Computed values

Measurements on BaTe (phase not stated) find a density of 5.13 g/cm³ (cubic). We ran HSE06+D3 on BaTe (#63) and found that its calculated Eg^dir is 1.86 eV, its calculated band-gap energy (incl. SOC) is 1.80 eV, its mass density is 5.80 g/cm3 and its ΔE vs. competing phases is 80 meV per atom.

Experiment gives Zn2TaN3 (alloy, P63mc) a band gap of 2.4 eV (film, UV-Vis absorption). When Zn2TaN3 (Cmc21) is calculated with DFT-HSE06, the calculated Eg^dir is 3.58 eV and the calculated band-gap energy (incl. SOC) is 3.48 eV.

When NiSnO3 (#73) is calculated with DFT-HSE06, the calculated Eg^dir is 3.03 eV, the mass density is 6.62 g/cm3 and the ΔE vs. competing phases is 26 meV per atom.

We ran DFT-HSE06 on AlTe (#194) and found that its calculated Eg^dir is 2.53 eV.